| Formula | System | Method | Result | experiment |
|---|---|---|---|---|
| HfTiS<sub>2</sub>Se<sub>2</sub> | isolated sheet, uniaxial Δa/a<sub>0</sub> = +0.5%, with a the shortest lattice vector | PW91 | calculated smallest direct gap 0.203 eV | - |
| skutterudite IrAs<sub>3</sub> | - | PET-OMat-S (machine-learned potential) | volume 19.9 Å³/atom | volume = 18.97 Å³/atom (diffraction) |